First-principles data

MgZrPd (space group P-62m, No. 189) was studied in HSE06, where its density of states within about 0.2 eV of the Fermi level equals 0.673 states/eV per atom, its shear modulus (Hill average) equals 24.23 GPa, its Young's modulus (Hill average) equals 67.65 GPa, its elastic constant C11 equals 136.1 GPa, its elastic constant C12 equals 92.88 GPa and its elastic constant C13 equals 99.91 GPa.
Within r2SCAN, IrGe (space group Pnma, No. 62) is found to have a volume of 15.7 Å³/atom. Measurements on IrGe (Pnma) find a volume of 15.37 Å³/atom (diffraction).
Pd2NiSi4 (space group C2/m, No. 12) was studied in MACE-MPA-0 (machine-learned potential), where its formation energy equals -0.33 eV/atom.
MnCo2Pt8 (space group C2/m, No. 12) was studied in PBEsol, where its density of states within about 0.4 eV of the Fermi level equals 1.148 states/eV per atom, its spin polarisation near the Fermi level equals -16.41 % and its largest spin moment on one atom equals 3.537 μB.